Computed values

According to non-SCC DFTB (tight binding), 27R-SiC (R3m) has an average volume per atom of 10.5 Å³/atom. Experimentally, it has a volume of 10.34 Å³/atom (27-layer polytype, diffraction).
At the PET-OMAD-S+D3(BJ) (machine-learned potential) level, SbSeCl (P3m1) shows an average volume per atom of 26.0 Å³/atom.
At the PET-OMat-S (machine-learned potential) level, InAlO3 (R3m) shows an average volume per atom of 11.2 Å³/atom.
According to DFT-r2SCAN, Tl3TaSe4 (thallium tantalum selenide) (I-43m) has an average volume per atom of 31.7 Å³/atom.
At the DFT-HSE06 level, BaKAuF6 (C2) shows an average volume per atom of 19.8 Å³/atom.
At the HSEsol level, NiSn (P63/mmc) (-1.5% uniaxial strain along [0001]) shows an average volume per atom of 16.3 Å³/atom. Experiment gives unstrained NiSn (P63/mmc) a volume of 18.18 Å³/atom (diffraction).
According to HSE12s, PtAl4Ge (platinum aluminum germanide) (P4/mmm) has an average volume per atom of 17.8 Å³/atom.
According to DFT (LDA), rock-salt BaTe (Fm-3m) (ε_biax = +1.5% in the (001) plane) has an average volume per atom of 41.4 Å³/atom. In experiments on unstrained BaTe (Fm-3m), the volume is 42.62 Å³/atom (diffraction).
At the DFT-PBEsol level, Al2CS (P-4m2) shows an average volume per atom of 15.2 Å³/atom.
According to HSE06+D3(BJ), SbOBr (P4/nmm) has an average volume per atom of 18.9 Å³/atom.
At the DFT-PBEsol level, InGa2P3 (indium gallium phosphide) (Cmc21) shows an average volume per atom of 21.7 Å³/atom.
According to r2SCAN+D3(BJ)-ATM, MgLiVO4 (magnesium lithium vanadium oxide) (Cmcm) has an average volume per atom of 10.6 Å³/atom. In the lab, MgLiVO4 (Cmcm) shows a volume of 10.80 Å³/atom (293 K, diffraction).
At the PET-MAD-S 1.6 (machine-learned potential) level, Rb2ZnH4 (rubidium zinc hydride) (I4/mmm) shows an average volume per atom of 15.9 Å³/atom.
At the DFT-r2SCAN level, Ba2YAlO5 (barium yttrium aluminum oxide) (Imma) shows an average volume per atom of 16.1 Å³/atom.
At the DFT-HSE06 level, Al (Fm-3m) (uniaxially strained by -2.4% along [111]) shows an average volume per atom of 16.1 Å³/atom. Experiment gives unstrained Al (Fm-3m) a volume of 16.41 Å³/atom (diffraction).
At the DFT-PBEsol level, ScIrCoAl (I-4m2) shows an average volume per atom of 13.9 Å³/atom.